Computed values

crystal & space group & case & theory & remark & result & experiment \\
\hline
Rb2K2CdBi2 & R-3m & - & SevenNet-l3i5 (machine-learned potential) & without LO-TO splitting & top optical phonon 159 cm-1 & - \\
ordered Mo1.5W1.5Si & R32, #155 & biaxially strained by +1% in the (0001) plane & HSE06 & - & density of states within about 0.2 eV of the Fermi level 0.331 states/eV per atom; energy relative to the unstrained cell 4.449 meV/atom; mean in-plane stress, positive in tension 4.797 GPa & - \\
Co-Pt-Cu compound CoPtCu5 & R3m, #160 & biaxially strained by -2.4% in the (0001) plane & SevenNet-l3i5 (machine-learned potential) & - & volume 12.3 Å³/atom & - \\
MnFe2Pt2Ni5 & P4mm & - & PET-OMat-S (machine-learned potential) & - & volume 12.3 Å³/atom & - \\
Ru-Co-Al compound RuCo3Al4 & P4/mmm, #123 & - & optPBE-vdW & - & calculated band gap 0.00 eV & - \\
NbWRu2Ni4Si10 & C2 & - & r²SCAN & - & volume 14.3 Å³/atom & - \\
Ba2ScSnO6 (barium scandium tin oxide) & Fm-3m, #225 & - & HSE06 & - & calculated band gap 0.00 eV & - \\
MoAlF6 & Fm-3m & - & r²SCAN & doubtful & mean electron mass 1.15 m_e & - \\
Ni2Ag2Cu3Al3 & Cm & - & PET-OMat-S (machine-learned potential) & - & energy of formation -0.12 eV/atom & - \\
C2H2N2S2 & Pbca & at 1.5 GPa & r2SCAN+D3(BJ)-ATM & - & volume 12.9 Å³/atom & C2H2N2S2 (Pbca) at ambient pressure: volume = 14.53 Å³/atom (296 K, diffraction) \\
AlBiO3 & C2/m & on the lattice of ScBiO3 & WC & - & mean electron mass 1.11 m_e & - \\
La6InGe2 (lanthanum indium germanide) & P-62m, #189 & - & r²SCAN & - & density 6.512 g/cm³; mean distance to the nearest neighbour 3.167 Å; lattice constant a 8.399 Å; lattice constant c 4.564 Å; mean distance from the Ge site to its 9 nearest neighbours 3.269 Å & - \\